DFT results

orthorhombic Mg4GeSiO8 (Ima2, orthorhombic), V(Mg)[0] defect (site 3 of 4), 28-atom cell, from the pure elements by MACE-MPA-0 (machine-learned potential) => formation enthalpy 7.98 eV
tetragonal IrPd2NiGe2 (P-4m2, tetragonal) by PET-OMat-S (machine-learned potential) => formation energy per atom -0.39 eV per atom
sinoite (Si2N2O), V(Si)[0] defect, 30-atom cell by HSE06@PBE => computed widest DOS gap near the Fermi level E_F 4.088 eV, computed HOMO-LUMO energy gap ΔE_HL 1.251 eV, total spin moment m_s of the cell 4 μB, largest on-site spin moment 0.364 μB
monoclinic ordered TaAs0.75P0.25 (C2, monoclinic) by PET-OMAD-S (machine-learned potential) => Hill-averaged shear modulus G_H 94.89 GPa, VRH-averaged elastic modulus E 243.3 GPa, highest Γ-point phonon frequency of the simulation cell 365.1 1/cm, ΔH_mix relative to TaAs (I41md) and TaP (I41md) 9.367 meV/atom, isotropic Poisson ratio (VRH) 0.282, longitudinal sound speed in the polycrystalline material 5.060 km/s
orthorhombic MgGaAlO4 (Imma, orthorhombic), Na(Mg) defect, 1 in 4 by DFT (PBEsol) => total spin moment m_s of the cell 1 μB, largest on-site spin moment 0.136 μB
trigonal In2GaP3 (P3m1, trigonal), In(Ga)[0] defect, 24-atom cell by DFT (PBEsol) => mean outward NN displacement Δr around the defect 0.122 angstrom, maximum atomic displacement in the host lattice 0.147 angstrom
CaC2-type BaO2 by HSE06@PBE => computed VBM–CBM gap 3.89 eV
4H-GaSe, free-standing 2D crystal, 1 layer by HSE06@PBE => ionization energy 6.24 eV; vs experiment: GaSe (P-6m2): ionisation energy 5.4 eV (ultraviolet photoemission in ultrahigh vacuum)
beta-Si3N4 (P63/m), (0001) surface, 5.8 Å film by HSE06@PBE => CBM depth below vacuum 3.35 eV; vs experiment: Si3N4 (amorphous): electron affinity 2.1 eV
Ni3Sn2Bi2 (C2/m), (001) surface, 5.2 Å film by vdW-DF (remark: doubtful: it includes the strain energy of another functional's geometry) => surface formation energy 0.30 J m⁻²
Ge3Si3N8 (Pm), Ga substituting for Ge (site 2 of 3), 1 in 6 by WC (remark: doubtful: the moment doesn't fit the electron count, so bands are partly filled on this k-mesh) => total spin moment m_s of the cell 0.747 μB, largest on-site spin moment 0.095 μB
trigonal Sn2GeSi9 (P31m, trigonal) by DFT (PBE) (remark: doubtful: the gap is so narrow that the bands may be inverted) => hole effective mass m_h* harmonically averaged over directions 0.180 m_0